{"compound": "Pd5Te4", "space_group": "P2", "method": "r2SCAN+rVV10", "volume [Å³/atom]": 21.7}
{"compound": "In5Si2", "space_group": "P-3m1", "method": "r²SCAN", "volume [Å³/atom]": 26.1}
{"compound": "NiZrSnO6", "space_group": "Pca2_1", "method": "r2SCAN+U+rVV10", "volume [Å³/atom]": 10.6}
{"compound": "RuIrO3", "space_group": "P-1", "method": "r²SCAN", "volume [Å³/atom]": 11.0}
{"compound": "Mg3BiAs2P", "space_group": "P-3m1", "method": "r2SCAN+rVV10", "volume [Å³/atom]": 22.8}
{"compound": "Li2Cu2O3", "space_group": "Pnnm", "method": "r²SCAN", "volume [Å³/atom]": 9.6}
{"compound": "CuSn3As5", "space_group": "Cm", "method": "r2SCAN+rVV10", "volume [Å³/atom]": 25.5}
{"compound": "Mn3Fe2Ir2Ga", "space_group": "P-4m2", "method": "r²SCAN", "volume [Å³/atom]": 13.4}
{"compound": "Cu4HfO4", "space_group": "Pcca", "method": "r2SCAN+rVV10", "volume [Å³/atom]": 12.6}
{"compound": "HgNbSe3", "space_group": "P1", "method": "r2SCAN+rVV10", "volume [Å³/atom]": 24.9}
{"compound": "LaAu2InO4", "space_group": "P-1", "method": "r²SCAN", "volume [Å³/atom]": 15.6}
{"compound": "CaNbV2N5", "space_group": "Cmcm", "method": "r²SCAN", "volume [Å³/atom]": 10.6}
{"compound": "MgZnBe4N4", "space_group": "P2/m", "method": "r2SCANh", "volume [Å³/atom]": 7.6}
{"compound": "Cu15CoFe2Sc18O39", "space_group": "P-62m", "method": "r2SCAN+U", "volume [Å³/atom]": 12.5}
{"compound": "PtAlNbO6", "space_group": "Pbcn", "method": "r2SCAN+rVV10", "volume [Å³/atom]": 10.2}
{"compound": "CaCo2AlSi2", "space_group": "Amm2", "method": "r²SCAN", "volume [Å³/atom]": 14.9}
{"compound": "MnFeSe2", "space_group": "I-42d", "method": "r²SCAN", "volume [Å³/atom]": 23.6}
{"compound": "VCrH4", "space_group": "P4/mmm", "method": "r²SCAN", "volume [Å³/atom]": 6.4}
{"compound": "Li4Ni3Mn3Nb2O16", "space_group": "P1", "method": "r2SCAN+U", "volume [Å³/atom]": 10.4}
{"compound": "TlFeO(CO3)", "space_group": "P2_12_12", "method": "r2SCAN+U", "volume [Å³/atom]": 12.7}
{"compound": "MoTe", "space_group": "P-1", "method": "r2SCAN+rVV10", "volume [Å³/atom]": 23.2}
{"compound": "ScFeC2", "space_group": "P6_3/mmc", "method": "r²SCAN", "volume [Å³/atom]": 10.4}
{"compound": "Cu3Si3B2", "space_group": "P-1", "method": "r²SCAN", "volume [Å³/atom]": 12.8}
{"compound": "RuV2O6", "space_group": "Pnnm", "method": "r2SCAN+U", "volume [Å³/atom]": 10.1}
{"compound": "GaSn2Sb", "space_group": "R3m", "method": "r2SCAN+rVV10", "volume [Å³/atom]": 31.8}
{"compound": "Fe3Pt", "space_group": "P4/mbm", "method": "r²SCAN", "volume [Å³/atom]": 13.1, "experiment": "Fe3Pt (Pm-3m): volume 14.49 Å³/atom (diffraction)"}
{"compound": "ZnGa2SiO6", "space_group": "Pbcm", "method": "r²SCAN", "volume [Å³/atom]": 10.1}
{"compound": "CsRb5Te3", "space_group": "Pnma", "method": "GGA-PBEsol", "volume [Å³/atom]": 48.3}
{"compound": "dicalcium aluminate", "space_group": "Ima2", "method": "r²SCAN", "volume [Å³/atom]": 11.3}
{"compound": "Li3AlF6", "space_group": "Pm-3n", "method": "r2SCAN0", "volume [Å³/atom]": 10.7}
{"compound": "CuW2O6", "space_group": "P4mm", "method": "r²SCAN", "volume [Å³/atom]": 13.8}
{"compound": "LaYNiS5", "space_group": "Pmc2_1", "method": "r2SCAN+rVV10", "volume [Å³/atom]": 19.6}